Computed values

With LDA, we obtain for Hf2Zr2P (space group P-3m1) a formation energy per atom of -0.46 eV per atom.

Calculations on CaTaN2 (space group R-3m, no. 166) with RPA@r²SCAN (remark: doubtful: it includes the strain energy of another functional's geometry) yield a formation energy per atom of -1.28 eV per atom. Experiment gives it a formation enthalpy of -643.7 kJ/mol (powder, high-temperature oxide melt drop solution calorimetry).

Calculations on Ti4AsInN2 (space group P-6m2) with HSE06 (remark: doubtful: it includes the strain energy of another functional's geometry) yield a formation energy per atom of -1.28 eV per atom.

Calculations on Ta3NbS8 (space group R-3m) with vdW-DF-cx yield a formation energy per atom of -1.35 eV per atom.

With PBEsol, we obtain for Ru2AgCu3 (space group Amm2, no. 38) a formation energy per atom of 0.47 eV per atom.

With PET-OMAD-S (machine-learned potential), we obtain for Sc3InAl2N6 (space group P3m1, no. 156) a formation energy per atom of -1.40 eV per atom.

With PBEsol, we obtain for Au3AgZn4 (space group R-3m, no. 166) a formation energy per atom of -0.20 eV per atom.

Calculations on SrCaAu2Sn2 (space group P-3m1, no. 164) with SevenNet-0 (machine-learned potential) yield a formation energy per atom of -0.73 eV per atom.

With HSE06, we obtain for Pd5Ge (space group R32, no. 155) a formation energy per atom of -0.35 eV per atom.

With SevenNet-0 (machine-learned potential), we obtain for TaZr2TiN2 (space group Amm2) a formation energy per atom of -1.15 eV per atom.

With r²SCAN+D3(BJ)-ATM, we obtain for HfPdIn (space group Cmcm, no. 63) a formation energy per atom of -0.55 eV per atom.

Calculations on SnIrF6 (space group R-3, no. 148) with PBEsol yield a formation energy per atom of -1.76 eV per atom.

Calculations on BiSbOS2 (space group P4/nmm, no. 129) with r²SCAN+rVV10 (remark: doubtful: it includes the strain energy of another functional's geometry) yield a formation energy per atom of -0.80 eV per atom.

Calculations on Sr2Ge4Sb3As (space group Cm, no. 8) with LDA (remark: doubtful: it includes the strain energy of another functional's geometry) yield a formation energy per atom of -0.33 eV per atom.

Calculations on CsIF6 (space group R-3m) with HSE06 yield a formation energy per atom of -1.91 eV per atom.

Calculations on MnFe2ZnN (space group P4/mmm, no. 123) with MACE-MPA-0 (machine-learned potential) yield a formation energy per atom of -0.21 eV per atom.

With r²SCAN+SOC, we obtain for LaYSn2 (space group P4/mmm, no. 123) a formation energy per atom of -0.76 eV per atom.

With r²SCAN, we obtain for YScAg2 (space group Fm-3m, no. 225) a formation energy per atom of -0.30 eV per atom.

Calculations on CdMg5S5Se (space group P3m1, no. 156) with optB86b-vdW yield a formation energy per atom of -1.38 eV per atom.

With MS0, we obtain for Sc2AlGa (space group Fm-3m) a formation energy per atom of -0.51 eV per atom.

With HSE06, we obtain for Mo2IrSi3 (space group P4/mmm) a formation energy per atom of -0.24 eV per atom.

Calculations on HfZrMoPt (space group P4mm) with TPSS yield a formation energy per atom of -0.61 eV per atom.

Calculations on Zn5S4Te (space group R3m) with r²SCAN+SOC yield a formation energy per atom of -0.85 eV per atom.

With r²SCAN, we obtain for Rh2Zr3Cd (space group Fmmm, no. 69) a formation energy per atom of -0.25 eV per atom.

With PBEsol, we obtain for TiRuFeGe (space group F-43m) a formation energy per atom of -0.61 eV per atom.

Calculations on AlBNAs (space group Pmm2, no. 25) with MS-B86bl yield a formation energy per atom of -0.18 eV per atom.

With PET-MAD-S 1.6 (machine-learned potential), we obtain for HfZn (space group P4/mmm) a formation energy per atom of -0.24 eV per atom.

Calculations on AuSnSb (space group P3m1) with RPA@r²SCAN (remark: doubtful: it includes the strain energy of another functional's geometry) yield a formation energy per atom of -0.02 eV per atom.

Calculations on V2CGa (space group R-3m) with SG4 yield a formation energy per atom of -0.54 eV per atom.

With PBEsol, we obtain for Ta2MoW3 (space group Cmmm, no. 65) a formation energy per atom of -0.07 eV per atom.

With LDA, we obtain for Ga2NP (space group P3m1, no. 156) a formation energy per atom of -0.35 eV per atom.

Calculations on Cd3HgSSe3 (space group Amm2, no. 38) with SG4 yield a formation energy per atom of -0.43 eV per atom.